Calculated properties

Q: What does rev-vdW-DF2 give for ordered GeS₀.₅Te₀.₅ in Cm, No. 8 (+2.4% uniaxial strain along [100])?
A: The theoretical direct gap E_g,dir is 0.838 eV.

When Ga0.5In0.5P (alloy, F-43m) is measured, the band gap is 1.9 eV (295 K).
Task: estimate the DFT (PBE) result for CuAu-ordered Ga₀.₅In₀.₅P.
Answer: theoretical direct gap E_g,dir 0.755 eV

Q: What does r2SCAN meta-GGA give for PdSr₂O₃ in Immm, No. 71 (+2.4% biaxial strain in the (001) plane)?
A: The theoretical direct gap E_g,dir is 0.619 eV.

Task: estimate the LAK result for Sn₄Ge₂SeTe₅ in P3m1, No. 156 (+3% biaxial strain in the (0001) plane).
Answer: theoretical direct gap E_g,dir 0.458 eV